Calculated properties

| Formula | Space group | Case | Theory | Theoretical energy gap [eV] | lab value |
|---|---|---|---|---|---|
| zinc blende ZnSe | F-43m | uniaxially strained by -3% along [111] | DSH | 2.74 | unstrained ZnSe (zincblende, F-43m): band gap 2.7 eV (298 K) |
| Ag3SnF7 | Cm | at 8 gigapascals | DD-PBE0 | 3.73 | - |
| Y3AgAl3Si2 | P-62m | - | HSE06 | 0.00 | - |
| CaMgAsCl | R-3m | - | DD-r2SCANH | 3.47 | - |
| HP-clinoenstatite magnesium metasilicate | - | at 8 gigapascals | DD-PBE0 | 8.83 | MgSiO3 (enstatite, Pbca) at ambient pressure: band gap 8.8 eV (300 K, normal-incidence specular reflectance) |
| ilmenite-type zinc metasilicate | - | uniaxially strained by -2.25% along [1-100] | GLLB-SC | 6.45 | - |
| Ge3SeTe2 | C2/c | - | B3LYP | 0.89 | - |
| Cu2HgSiS2Se2 | Fmm2 | - | HSE06 | 1.35 | - |
| epsilon-indium monoselenide | - | uniaxially strained by +1.5% along [11-20] | r2SCAN+rVV10 | 0.69 | unstrained InSe (P-6m2): band gap 1.31 eV (4 K, near-band-edge photoluminescence peak) |
| YSi2 | P6/mmm | - | MN12-SX | 0.00 | YSi2 (phase not stated): band gap 0 eV (metallic, no gap) |
| Hf2TiAl | P4/mmm | - | PBEsol | 0.00 | - |
| In3Ga2As4Sb | R3m | - | CAM-B3LYP | 1.32 | - |
| Ga5In2As4Sb3 | R3m | - | LDA | 0.00 | - |
| AgAcPb2Se4 | I4/mmm | - | HSE06 | 1.12 | - |
| Cu2CdSnSTe3 | Cm | at 2 gigapascals | HSE06 | 0.87 | - |
| InAsO4 (indium arsenate) | Cmmm | - | PBEsol | 0.00 | - |